Within PBE, ScInAlAs3 [P3m1] is found to have a density of states N(E) averaged over approximately EF ± 0.4 eV of 0.290 states/eV per atom.
Within r²SCAN+rVV10, Nb2W2SSe7 [Pm] (remark: doubtful) is found to have a density of states N(E) averaged over approximately EF ± 0.4 eV of 0.346 states/eV per atom.
A neutral vacant Si site (site 1 of 4) in Ge11Si4C [Pm] (simulation box of 32 atoms) was studied in PBEsol, where its density of states N(E) averaged over approximately EF ± 0.4 eV equals 0.188 states/eV per atom.
Sb substituting for Ge in Ni4GeSi3 [R3] (1 in 4) was studied in PBE, where its density of states N(E) averaged over approximately EF ± 0.4 eV equals 0.412 states/eV per atom.
Within PBE, a neutral Mn-on-Pd antisite in L10 MnPd (simulation box of 32 atoms) is found to have a density of states N(E) averaged over approximately EF ± 0.4 eV of 0.537 states/eV per atom, a spin polarisation in the vicinity of the Fermi level of -14.06 %, a total spin moment ms of the cell of 4.29 Bohr magnetons and a largest atomic spin magnetic moment of 3.803 Bohr magnetons.
A neutral O interstitial in Cu [Fm-3m] (27-atom cell) was studied in PBE, where its density of states N(E) averaged over approximately EF ± 0.4 eV equals 0.260 states/eV per atom.
Within r2SCAN, ordered NiZnSb0.5As0.5 [P4mm] is found to have a density of states N(E) averaged over approximately EF ± 0.4 eV of 0.372 states/eV per atom.
Within PBE, ordered W0.5Mo0.5N [P6_3/mmc] (remark: doubtful: the average over energy may be far from the value at the Fermi level itself, and can even change the other way) is found to have a density of states N(E) averaged over approximately EF ± 0.4 eV of 0.387 states/eV per atom.
Y3Hf3CoHg2 [Amm2] was studied in PBEsol, where its density of states N(E) averaged over approximately EF ± 0.4 eV equals 1.154 states/eV per atom.
Within LDA, a neutral vacant Li site in Li2RhPtGa4 [R-3m] (simulation box of 32 atoms) is found to have a density of states N(E) averaged over approximately EF ± 0.4 eV of 0.354 states/eV per atom.
Within PBEsol, a neutral vacant N site (site 1 of 4) in Ga3N2P [P3m1] (simulation box of 36 atoms) is found to have a density of states N(E) averaged over approximately EF ± 0.4 eV of 0.143 states/eV per atom.
Within rev-vdW-DF2, PbP6 [P-1] is found to have a density of states N(E) averaged over approximately EF ± 0.4 eV of 0.326 states/eV per atom.
Within PBE, Co2AlFe [P4/mmm] is found to have a density of states N(E) averaged over approximately EF ± 0.4 eV of 0.513 states/eV per atom, a spin polarisation in the vicinity of the Fermi level of -3.84 %, a largest atomic spin magnetic moment of 2.733 Bohr magnetons and an energy of mixing ΔE_mix (reference states: CoFe and CoAl, both in space group Pm-3m) of 5.156 meV per atom. In experiments on CoFe0.5Al0.5 (Pm-3m), the ordered moment is 2.68 μB (film, 10 nm, for Fe, 300 K, XMCD sum rules).
Within LDA, Pd12In3Pb [Im-3m] (remark: doubtful) is found to have a density of states N(E) averaged over approximately EF ± 0.4 eV of 0.601 states/eV per atom.
Cl substituting for C (next to 3 Nb and 3 V) in Nb3VC2N2 [P3m1] (12.5% Cl) was studied in r²SCAN+rVV10, where its density of states N(E) averaged over approximately EF ± 0.4 eV equals 0.398 states/eV per atom.
dipalladium silicide [Pnma] was studied in PBE, where its density of states N(E) averaged over approximately EF ± 0.4 eV equals 0.198 states/eV per atom.
ScNbSi2 [Pmc21] was studied in PBE, where its density of states N(E) averaged over approximately EF ± 0.4 eV equals 0.338 states/eV per atom.
corundum-type dititanium trioxide [R-3c] was studied in PBE+rVV10L (remark: doubtful), where its density of states N(E) averaged over approximately EF ± 0.4 eV equals 0.498 states/eV per atom.
Within BLYP, Ta2NbN3 [P-6] is found to have a density of states N(E) averaged over approximately EF ± 0.4 eV of 0.124 states/eV per atom.
Within revPBE, ordered W0.25Mo0.75N [P-6m2] is found to have a density of states N(E) averaged over approximately EF ± 0.4 eV of 0.388 states/eV per atom.
NaCl-type tin monoarsenide was studied in PBE+D3(BJ), where its density of states N(E) averaged over approximately EF ± 0.4 eV equals 0.356 states/eV per atom, its Voigt–Reuss–Hill shear modulus equals 39.15 GPa, its isotropic Young's modulus in the Voigt–Reuss–Hill (VRH) scheme equals 99.01 GPa, its C11 equals 164.1 GPa, its C12 equals 23.15 GPa and its C44 equals 25.83 GPa.
TiWN2 [P-6m2] was studied in PBE, where its density of states N(E) averaged over approximately EF ± 0.4 eV equals 0.234 states/eV per atom.
Within PBEsol, a neutral vacant Ga site in strontium digallide [P6/mmm] (simulation box of 24 atoms) is found to have a density of states N(E) averaged over approximately EF ± 0.4 eV of 0.487 states/eV per atom.
Within PBE+D3(BJ), NaBiH6 [R-3] (-1.5% biaxial strain in the (0001) plane) is found to have a density of states N(E) averaged over approximately EF ± 0.4 eV of 0.071 states/eV per atom.